DFT results

SrNd2O4 (Pnma) by HSE06 (remark: 4f levels left out) => calculated least direct gap 4.76 eV, calculated band gap with spin-orbit coupling 4.73 eV
Dy3S2Cl5 (Pnma) by HSE06 (remark: 4f levels left out) => calculated least direct gap 4.45 eV, calculated band gap with spin-orbit coupling 4.30 eV
Ruddlesden-Popper Ba3Zr2S7 (I4/mmm) by HSE06 => calculated least direct gap 1.61 eV, calculated band gap with spin-orbit coupling 1.27 eV [experiment: Ba3Zr2S7 (P42/mnm): band gap = 1.28 eV (single crystal, 295 K, photoluminescence peak)]
Be2Si2As3P (C2) by HSE06 => calculated least direct gap 1.66 eV, calculated band gap with spin-orbit coupling 1.51 eV, density 3.75 g/cm³, energy above competing phases 4 meV/atom
BiGa2S4 (P4/nnc) by HSE06 => calculated least direct gap 3.44 eV, calculated band gap with spin-orbit coupling 2.39 eV
ZrOTe (P4/nmm) by HSE06 => calculated least direct gap 1.57 eV, calculated band gap with spin-orbit coupling 1.08 eV
K2MgTe2 (Ibam) by HSE06 => calculated least direct gap 3.33 eV, calculated band gap with spin-orbit coupling 3.07 eV
HgAs2 (P-3m1) by HSE06 => calculated least direct gap 1.31 eV
Sr3Ta4O12F2 (R-3m) by HSE06 => calculated least direct gap 5.28 eV, density 6.87 g/cm³, energy above competing phases 18 meV/atom
orthorhombic CaTa2O6 by HSE06 => calculated least direct gap 5.15 eV
Bi3InS6 (P21/m) by HSE06 => calculated least direct gap 1.78 eV, calculated band gap with spin-orbit coupling 1.37 eV
CoMnSb2O6 (C2/c) by r2SCAN+U => calculated least direct gap 1.22 eV